DFT results

Within r²SCAN, Mo4IrPt2Ag [Pmm2] (+0.75% biaxial strain in the (001) plane) is found to have a cell parameter a of 2.763 Å, a unit cell dimension b of 4.524 Å, a c of 9.869 Å, a theoretical density of 14.46 g/cm3, a mean nearest-neighbor separation of 2.757 Å and a minimum first-shell coordination distance d_min of Ir of 2.746 Å.

In experiments on KLiTe (P4/nmm), a = 4.839 Å (Guinier X-ray powder diffraction). KLiTe [P4/nmm] was studied in GGA-PBE, where its cell parameter a equals 4.843 Å, its c equals 7.762 Å, its theoretical density equals 3.167 g/cm3, its mean nearest-neighbor separation equals 3.099 Å, its minimum first-shell coordination distance d_min of K equals 3.554 Å and its largest K–ligand distance in the first coordination shell equals 3.619 Å.